According to LDA, BaTi2O5 in C2 (remark: doubtful: it includes the strain energy of another functional's geometry) has an E_form of -3.52 eV per atom. At the HSE06 level, CdInGaSe2Te2 in C2 (P = 3 GPa) shows a computed E_g^dir of 1.886 eV. At the HSE06 level, ordered Mg0.25Cd0.75O in P-43m (ε_[110] = -0.75%, uniaxial) shows a crystallographic density D_x of 5.874 g/cc, a mean nearest-neighbour distance of 2.063 Å, a shortest center-to-vertex distance in the O coordination polyhedron of 1.985 Å, a longest center-to-vertex distance in the O coordination polyhedron of 2.194 Å and an average transverse strain of 0.285 %. According to PET-OMat-S (machine-learned potential), RhSc2AlS6 in R-3 has a K_0 of 69 GPa. According to LDA, LaCoH6 in R-3m (remark: without LO-TO splitting) has a highest phonon wavenumber at q = 0 (without LO–TO splitting) of 1951 1/cm. At the PET-OMAD-S (machine-learned potential) level, ZrNi2Si2 in I4/mmm shows a c44 of 89.98 GPa, an isotropic Poisson ratio (VRH) of 0.324, an isotropic aggregate V_P of 6.258 km s⁻¹, an isotropic aggregate V_S of 3.196 km s⁻¹ and a Debye temperature (elastic) of 448.6 K. According to PBEsol, Ga3AsSb2 in P3m1 (using the Al3AsSb2 cell parameters) has a computed bandgap energy of 0.00 eV. According to r2SCAN, Ti3Ru in Immm (on the lattice of Zr3Ru) (remark: without LO-TO splitting) has a highest phonon wavenumber at q = 0 (without LO–TO splitting) of 175 1/cm. According to r2SCAN+D3(BJ), SbAsS2F2 in Pmn2_1 has a hole effective mass (harmonic mean over directions) of 1.053 mₑ. At the r2SCAN level, Hf2ZrPt3Ni3Zn3 in Imm2 shows an average distance d_avg from Zr to the 8 nearest atoms of 2.717 Å. According to r2SCAN, LuNbO4 in I4_1/amd (P = 6 GPa) has a lowest zone-centre optic mode frequency (negative when imaginary) of 30.95 1/cm, an average high-frequency dielectric constant of 3.954, a long-wavelength index of refraction (isotropic average) of 1.988 and a refractive index difference n_e − n_o of 0.143. According to r2SCAN, scheelite-type LuVO4 in I4_1/a (remark: without LO-TO splitting) has a highest phonon wavenumber at q = 0 (without LO–TO splitting) of 843 1/cm. Experimentally, it has a highest zone-centre phonon of 830 cm⁻¹ (Raman). According to PBEsol, BaAuAs in P-6m2 has an average volume per atom of 26.6 Å^3/atom. According to r2SCANh, RbAuSe in Cmcm (using the CsAuSe cell parameters) has a computed E_g^dir of 2.853 eV. According to PBEsol, RbSiH2 in C2 ((100) in-plane biaxial strain of +2%) has a strain-induced change in total energy of 1.102 meV atom⁻¹ and a half-trace of the in-plane stress tensor (compression negative) of 0.378 GPa. According to HSE06, Hf2ZrSiO8 in I-4 has a computed bandgap energy of 5.92 eV.